Computed values

* cubanite (CuFe$_{2}$S$_{3}$) (Pnma, no. 62): revPBE spin moment of Fe 2.89 μB [measured: ordered moment 3.2 μB (for Fe, roughly)]
* L12-ordered Fe$_{3}$Pt: optB86b-vdW spin moment of Fe 2.71 μB, spin moment of Pt 0.40 μB [measured: ordered moment 2.7 μB (ordered fcc, for Fe), ordered moment 0.5 μB (ordered fcc, for Pt)]
* orthorhombic perovskite thulium orthoferrite: B3LYP (remark: 4f moments left out) spin moment of Fe 3.92 μB
* o-Fe$_{7}$C$_{3}$ (Pnma, no. 62): B3LYP (remark: it relaxed far from the starting structure) spin moment of Fe 2.86 μB
* rubidium iron molybdate (P$\bar{3}$m1, no. 164): vdW-DF3-opt2 spin moment of Fe 3.75 μB [measured: RbFeMo2O8 (P-3): ordered moment 3.9 μB (for Fe)]
* ordered scheelite-type bismuth iron molybdate: r2SCANh spin moment of Fe 3.84 μB
* rutile FeF2 (P42/mnm): r2SCAN+U spin moment of Fe 3.45 μB [measured: ordered moment 4 μB (for Fe, 23 K)]
* spinel iron orthogermanate: optB88-vdW spin moment of Fe 3.40 μB [measured: ordered moment 4.05 μB (for Fe, 1.8 K, neutron powder diffraction)]
* L12 FeNi$_{3}$ (Pm$\bar{3}$m, no. 221): BLYP spin moment of Fe 2.92 μB, spin moment of Ni 0.67 μB [measured: ordered moment 2.97 μB (Cu3Au type, for Fe, ordered, neutron diffraction), ordered moment 0.62 μB (Cu3Au type, for Ni, ordered, neutron diffraction)]
* Y3Fe5O12 (Ia-3d): HSE06+D3 spin moment of Fe 4.01 μB [measured: ordered moment 3.75 μB (garnet, for Fe, octahedral (a) site, polarized neutron diffraction)]
* L12 FePd$_{3}$: LAK spin moment of Fe 3.66 μB, spin moment of Pd 0.37 μB [measured: ordered moment 2.72 μB (Cu3Au type, for Fe, ordered state), ordered moment 0.47 μB (for Pd, neutron diffraction)]
* ε-iron monosilicide (P2$_{1}$3, no. 198): r2SCAN0 spin moment of Fe 2.33 μB
* Heusler Fe$_{2}$MnSi: r2SCAN0 spin moment of Fe 2.79 μB, spin moment of Mn 4.00 μB [measured: ordered moment 2.3 μB (L2_1 full Heusler, for Mn, neutron diffraction)]
* DyFeO$_{3}$ orthoferrite: B3LYP (remark: 4f moments left out) spin moment of Fe 3.92 μB
* wolframite-type iron tungstate: HSE06 spin moment of Fe 3.43 μB [measured: ordered moment 4.75 μB (for Fe, at 30 K, by neutron diffraction, on a powder)]
* B1 Fe2 O12 P3 (P6$_{3}$/m, no. 176): rVV10 spin moment of Fe 3.74 μB
* Fe3Al (Fm-3m): HSE06 spin moment of Fe 3.20 μB [measured: ordered moment 2.18 μB (DO3, for Fe, 300 K, Fe_II site, spin moment, corrected to perfect atomic order)]
* PrFe4P12 (Im-3): r2SCAN (remark: 4f moments left out) spin moment of Fe 0.00 μB
* spinel cadmium ferrite (Fd$\bar{3}$m, no. 227): PBE spin moment of Fe 3.63 μB
* CuAl2-type iron digermanide: vdW-DF2 spin moment of Fe 1.79 μB [measured: ordered moment 1.2 μB (for Fe)]
* Ca3 Fe2 O12 Si3 (Ia$\bar{3}$d, no. 230): r2SCAN+D3 spin moment of Fe 3.98 μB
* pyrite iron disulfide: revPBE+D3 spin moment of Fe 0.00 μB
* FePS3 (C2/m): PBE+U spin moment of Fe 3.50 μB [measured: ordered moment 4.52 μB (monoclinic layered, single crystal, for Fe, 2 K, single-crystal neutron diffraction)]
* CdI2-type iron(II) iodide: PBE spin moment of Fe 3.44 μB [measured: ordered moment 3.7 μB (CdI2 type, for Fe)]